First-principles data

cubic USn₃ (space group Pm3̄m), (111)-oriented surface, 7.9 Å slab; r²SCAN (remark: not the ground state; doubtful); density of states within about 0.2 eV of the Fermi level 0.557 states/eV per atom
TiB (space group Pnma); r2SCAN+rVV10; density of states within about 0.2 eV of the Fermi level 0.459 states/eV per atom
tetragonal ordered Ta₀.₁Nb₀.₉ (space group P4/mmm), (101)-oriented surface, 6.4 Å slab; AM05; density of states within about 0.2 eV of the Fermi level 1.248 states/eV per atom
rhombohedral Ca₂LaZn₂Ga₂ (space group R3̄m), (112̄0)-oriented surface, 6.6 Å slab; PBEsol; density of states within about 0.2 eV of the Fermi level 0.884 states/eV per atom
trigonal Sc₂Hf₃N₄ (space group P3̄m1), (101̄1)-oriented surface, 10.8 Å slab; r²SCAN; density of states within about 0.2 eV of the Fermi level 0.316 states/eV per atom
monoclinic TiTa₂Nb₂ (space group C2/m), (110)-oriented surface, 4.3 Å slab; r2SCAN+SOC; density of states within about 0.2 eV of the Fermi level 1.340 states/eV per atom
Zr3ZnO (space group Cmcm), (110) surface, 9.7 Å film; PBEsol; density of states within about 0.2 eV of the Fermi level 0.974 states/eV per atom
tetragonal Sc₃BiTe₂ (space group I4/mmm), (110)-oriented surface, 11.7 Å slab; HSEsol; density of states within about 0.2 eV of the Fermi level 0.505 states/eV per atom
Np2Se5 (space group P42/nmc), (001) surface, 15.5 Å film; v2-sregTM; density of states within about 0.2 eV of the Fermi level 0.751 states/eV per atom; spin polarisation near the Fermi level 83.21 %
orthorhombic NbRhNi (space group Amm2), (010)-oriented surface, 5.4 Å slab; r²SCAN; density of states within about 0.2 eV of the Fermi level 0.964 states/eV per atom
tetragonal FePd₃ (space group I4/mmm); r2SCAN+SOC; density of states within about 0.2 eV of the Fermi level 0.548 states/eV per atom; largest spin moment on one atom 3.472 μB; largest orbital moment on one atom, in size 0.053 μB; vs measured: FePd3 (ordered AuCu3 type, Pm-3m): ordered moment = 2.73 μB (for Fe)
hexagonal Ti₃Co₂Al₃ (space group P6̄2m), (101̄0)-oriented surface, 11.6 Å slab; PBEsol; density of states within about 0.2 eV of the Fermi level 0.791 states/eV per atom
Y5Bi4Se (space group I4/m), (110) surface, 13.7 Å film; LDA; density of states within about 0.2 eV of the Fermi level 0.268 states/eV per atom
rhombohedral SrMg₂Zn₂In₂ (space group R3̄m); r2SCAN+D3(BJ)+SOC; density of states within about 0.2 eV of the Fermi level 0.268 states/eV per atom
monoclinic Pt₃Cu₄ (space group C2/m), (100)-oriented surface, 15.6 Å slab; MGGAC; density of states within about 0.2 eV of the Fermi level 0.492 states/eV per atom
monoclinic Zr₃CoBi (space group P2₁/m); HSE06; density of states within about 0.2 eV of the Fermi level 0.584 states/eV per atom